DFT results

CuPt$_{7}$N$_{16}$ (copper platinum nitride) (space group R-3)
functional: HSE06
calculated E$_{g}$: 0.00 eV

Sr$_{16}$Sc$_{31}$InO$_{64}$ (strontium scandium indium oxide) (space group Cm)
functional: HSE06
calculated E$_{g}$: 4.52 eV

Ba3ZnO4 (space group Pnma)
functional: HSE06
calculated E$_{g}$: 4.42 eV

BiTaO4 (space group P-1)
functional: DD-RSH-CAM with spin-orbit coupling
calculated E$_{g}$: 4.47 eV
lab value: band gap 3.06 eV (powder, UV-vis diffuse reflectance)

Ag$_{2}$CdSiTeS$_{3}$ (space group Cm)
functional: G0W0 with spin-orbit coupling
calculated E$_{g}$: 1.67 eV

Mg$_{2}$ZnTe$_{3}$ (magnesium zinc telluride) (space group Cmc2$_{1}$)
functional: HSE06
calculated E$_{g}$: 2.97 eV

ZnAl2Se4 (space group I-4)
functional: G0W0 with spin-orbit coupling
calculated E$_{g}$: 3.80 eV
lab value: band gap 3.52 eV (at 13 K, by optical spectroscopy, on a single crystal)

Ba$_{2}$PdO$_{4}$ (barium palladium oxide) (space group I4/mmm), spin polarization neglected
functional: r2SCAN
calculated E$_{g}$: 0.00 eV

Sr8Pa3IrF44 (space group P1)
functional: HSEsol
calculated E$_{g}$: 2.15 eV

Ag$_{8}$BiMg$_{16}$Ga$_{7}$Te$_{32}$ (space group I-42m)
functional: HSEsol
calculated E$_{g}$: 1.64 eV

MgZn$_{4}$O$_{5}$ (magnesium zinc oxide) (space group P3m1)
functional: DD-RSH-CAM with spin-orbit coupling
calculated E$_{g}$: 4.33 eV
lab value: Zn0.8Mg0.2O (alloy, wurtzite, P63mc): optical gap 3.75 eV (film, 300 K, nominal composition, Mg fraction 0.1725 by EDX, Tauc plot of absorption)

BaZnBi$_{2}$ intermetallic (space group I4/mmm)
functional: PBEsol
calculated E$_{g}$: 0.00 eV
lab value: band gap 0 eV (a metal, no gap)